First-principles data

Crystal	Symmetry	System	Method	Remark	Result	lab value
AsBiLa4Se2	P2/m	neutral La vacancy (next to 1 As, 2 Bi and 3 Se), supercell of 32 atoms	HISS	-	density of states within about 0.4 eV of the Fermi energy 0.273 states/eV per atom	-
RbNaZnS2	C2/c	(001) surface, 10.6 Å film	HISS+SOC	-	conduction band minimum below the vacuum level 1.81 eV	-
TiTe (titanium(II) telluride)	I4_1md	neutral Te vacancy, titanium-rich, 36 atoms/cell	r²SCAN+SOC	-	energy of formation 2.44 eV	-
scheelite-type yttrium orthoarsenate	-	-	r2SCAN	-	average volume per atom 11.7 Å³ per atom	YAsO4 (I41/amd): volume = 12.40 Å³/atom (diffraction)
barium niobium rhodium arsenide BaNbRhAs2	I-4m2	(100) slab, film thickness 6.1 Å	r²SCAN+SOC	doubtful: it includes the strain energy of another functional's geometry	specific surface energy 1.30 J/m²	-
RuIr intermetallic	I4_1/amd	Ni on the Ir site, 1 out of 16	BEEF-vdW	doubtful	substitutional energy 0.43 eV	-
ordered PbS0.25Se0.5Te0.25	P-1	neutral Te-on-S antisite defect, 32-atom cell, chemical potentials of the pure elements	PBEsol	-	energy of formation 0.44 eV	-
FeB-type titanium monoboride	-	Ga on the B site, 6.25% Ga-doped	r2SCAN	-	density of states within about 0.4 eV of the Fermi energy 0.493 states/eV per atom	-